Computed values

Task: estimate the GGA-PBEsol result for SnCdGe2Sb4 in Cm, no. 8.
Answer: average volume per atom 29.9 A^3/atom

Q: What does GGA-PBEsol give for zinc-blende CdTe in F-43m, no. 216 (+3.6% uniaxial deformation along [001], cell otherwise fixed) (remark: without LO-TO splitting)?
A: The top zone-centre optical mode is 135 cm⁻¹.
In experiments on unstrained CdTe (F-43m), the highest zone-centre phonon is 141 cm⁻¹ (Raman scattering).

Task: estimate the GGA-PBEsol result for cuprite (Cu2O) (+3% uniaxial strain parallel to [111]).
Answer: lowest q = 0 optical phonon frequency ν_opt (minus sign if imaginary) 55.95 cm⁻¹

Q: What does EAM (force field) give for 4H-Ag in P63/mmc (-1.2% biaxial strain in the (0001) plane)?
A: The average volume per atom is 16.8 A^3/atom.
Experimentally, unstrained Ag (P63/mmc) has a volume of 18.04 Å³/atom (diffraction).